Simulation summary

Task: estimate the GLLB-SC result for zinc-blende InP (-2% uniaxial deformation along [110]).
Answer: calculated minimum vertical band gap 1.090 eV
In experiments on unstrained InP (F-43m), the band gap is 1.35 eV (300 K).

Q: What does LDA give for RbCaBr2I (Pmma)?
A: The calculated minimum vertical band gap is 3.182 eV.

Task: estimate the SevenNet-l3i5 (machine-learned potential) result for spinel Zn2SnO4.
Answer: formation enthalpy -1.41 eV/atom

Q: What does PET-MAD-S 1.6 (machine-learned potential) give for TaSi3C4 (P3m1) (remark: without LO-TO splitting)?
A: The ω_max(Γ) is 897 cm-1.

Q: What does PBE give for GaAl2PAs2 (P3m1) (+2.25% biaxial strain in the (0001) plane)?
A: The E_strain is 10.72 meV atom⁻¹ and the mean in-plane stress σ_∥ (positive = tensile) is 3.291 GPa.

Task: estimate the PBEsol result for Sb2O3 (P42/mcm).
Answer: formation enthalpy -1.13 eV/atom
When Sb2O3 (cubic, Fd-3m) is measured, the formation enthalpy is -708.8 kJ/mol (298 K).

Q: What does SevenNet-l3i5 (machine-learned potential) give for SrMg4Al (P-6m2)?
A: The Voigt–Reuss–Hill shear modulus is 8.96 GPa, the E_Hill is 24.55 GPa, the second-order elastic constant C11 is 42.25 GPa, the second-order elastic constant C12 is 30.35 GPa, the second-order elastic constant C13 is 21.35 GPa and the second-order elastic constant C33 is 52.54 GPa.

Q: What does PBE give for NaNbWO6 (R3)?
A: The density ρ is 5.515 g/cm3, the ⟨d_NN⟩ is 1.927 Å, the a-axis length is 5.498 Å, the c lattice constant is 13.65 Å and the average distance from the Na site to its 6 nearest neighbors is 2.519 Å.

Task: estimate the GFN1-xTB (tight binding) result for AlB7N8 (Cmm2) (-3% uniaxial deformation along [001]) (remark: doubtful: it relaxed to a cell whose proportions differ from the given one's by over 8%).
Answer: hole conductivity effective mass (directional harmonic mean) 0.976 m0, E_strain 17.08 meV atom⁻¹ and tension-positive uniaxial stress -17.86 GPa

Task: estimate the PBE result for W3MoGeSi7 (I4mm) (-1.5% (110) biaxial strain).
Answer: mean atomic volume 13.5 Å³ per atom

Q: What does LDA give for ZrSiO4 (Cmmm) (at 3 GPa)?
A: The mean atomic volume is 10.0 Å³ per atom.
Experiment gives ZrSiO4 (I41/amd) at ambient pressure a volume of 10.99 Å³/atom (diffraction).

Q: What does r²SCAN give for C3Ge3Si4 (Imm2)?
A: The DOS near E_F (about ±0.2 eV) is 0.179 states/eV per atom.

Task: estimate the PBEsol result for Zr5TiN6 (C2/m) (+4.5% uniaxial deformation along [001]).
Answer: DOS near E_F (about ±0.4 eV) 0.362 states/eV per atom, E_strain 24.52 meV atom⁻¹ and tension-positive uniaxial stress 15.38 GPa

Q: What does PBEsol give for Fe2Co (I4/mmm) (remark: not the ground state; doubtful)?
A: The DOS near E_F (about ±0.2 eV) is 1.758 states/eV per atom and the spin polarization near the Fermi level is 41.80 %.

Q: What does PBE+D3(BJ) give for a free-standing 2D crystal of BiSbSeTe2 (under an in-plane biaxial strain of +2%)?
A: The ionization potential (IP) is 5.21 eV.

Task: estimate the PBEsol result for Cd5S4Se (R3m) (at 4 GPa).
Answer: calculated minimum vertical band gap 0.643 eV

Task: estimate the r²SCAN result for Ba2TiSnO6 (P4/mmm) (+3% uniaxial strain along [110]).
Answer: a-axis length 4.126 Å, c lattice constant 8.050 Å, density ρ 6.513 g/cm3, ⟨d_NN⟩ 2.182 Å, minimum distance from Ti to its nearest neighbors 1.941 Å and longest Ti bond length in the first coordination shell 2.063 Å

Task: estimate the PET-OMat-S (machine-learned potential) result for Sc2InGaAl2N6 (P1).
Answer: mean atomic volume 10.5 Å³ per atom

Q: What does HSE03 give for zinc-blende SiGe?
A: The calculated bandgap is 1.03 eV.
Experimentally, Si0.5Ge0.5 (alloy, amorphous) has an optical gap of 1.43 eV (film, hydrogenated a-Si,Ge:H, about 50 at.% Ge, magnetron sputtered, Tauc plot).

Task: estimate the PET-OMat-S (machine-learned potential) result for TiV2NbO8 (Pm) (remark: without LO-TO splitting).
Answer: ω_max(Γ) 898 cm-1

Q: What does PW91 give for Mo4IrPt3 (Pmm2) (-0.75% (001) biaxial strain)?
A: The DOS near E_F (about ±0.2 eV) is 0.576 states/eV per atom.

Q: What does PBEsol give for Zr3CN2 (Immm) (+1% uniaxial strain along [001])?
A: The mean atomic volume is 12.1 Å³ per atom.

Q: What does PBEsol give for HgMn2SeTe2 (P3m1) (remark: not the ground state)?
A: The mean atomic volume is 29.6 Å³ per atom.

Task: estimate the MACE-MPA-0 (machine-learned potential) result for MnCu3 (Pm-3m) (remark: not the ground state).
Answer: compression modulus 125 GPa